First-principles data

- monoclinic CrOsSb₃As (Pm): r2SCAN net magnetization 0.33 Bohr magnetons per atom
- hexagonal Ni₅Gd (P6/mmm): r2SCAN net magnetization 1.47 Bohr magnetons per atom [observed: saturation moment per atom 1.033 μB]
- rhombohedral FeLa₂ScO₆ (R3̄): r2SCAN+rVV10 (remark: not the ground state) net magnetization 0.50 Bohr magnetons per atom
- orthorhombic PtRuMn₂P₂(100) surface (Pmn2₁), 7.3 Å thick layer: PBEsol net magnetization 1.03 Bohr magnetons per atom
- RbSmTe2 (R-3m), (11-20) surface, 4.6 Å film: PBEsol net magnetization 1.25 Bohr magnetons per atom
- rhombohedral CrSiTe₃ (chromium silicon tritelluride) (R3̄): vdW-DF-cx net magnetization 0.60 Bohr magnetons per atom [observed: saturation moment per atom 0.572 μB (single crystal, 2 K, SQUID magnetometry)]
- FeCo, (110) surface slab, approximately 12 Å thick, with Pt on the outermost Fe sites: LDA net magnetization 1.71 Bohr magnetons per atom
- monoclinic VAlSe₂S₂ (Pm), two-dimensional (2D) nanosheet, 2-layer: PBE+D3(BJ) net magnetization 0.06 Bohr magnetons per atom
- L21 SnCo₂Ti: PBEsol net magnetization 0.50 Bohr magnetons per atom [observed: net moment 0.492 μB/atom (at 5 K, by SQUID magnetometry, on a polycrystal)]
- orthorhombic NiCoSi₂(110) surface (Pmm2), 6.6 Å thick layer: PBE (remark: doubtful) net magnetization 0.06 Bohr magnetons per atom
- cubic GaV₄S₈(001) surface (F4̄3m), 14.6 Å thick layer: r2SCAN net magnetization 0.38 Bohr magnetons per atom
- orthorhombic CoIr₂(100) surface (Immm), 5.3 Å thick layer: PBE (remark: doubtful) net magnetization 0.65 Bohr magnetons per atom